Simulation summary

| Compound | Symmetry | Case | Method | Volume [Å³/atom] | measured |
|---|---|---|---|---|---|
| ZnAlSbSe | R3m, no. 160 | - | PBEsol+U | 25.8 | - |
| RhPb2 | Fm-3m, no. 225 | - | rSCAN | 24.2 | RhPb2 (I4/mcm): volume = 21.64 Å³/atom (diffraction) |
| ZrNb2AlC2 | P63/mmc, no. 194 | - | GGA-PBEsol | 13.8 | - |
| In2ZrCl6 | P-31m, no. 162 | at a pressure of 4.5 GPa | vdW-DF-cx | 25.3 | - |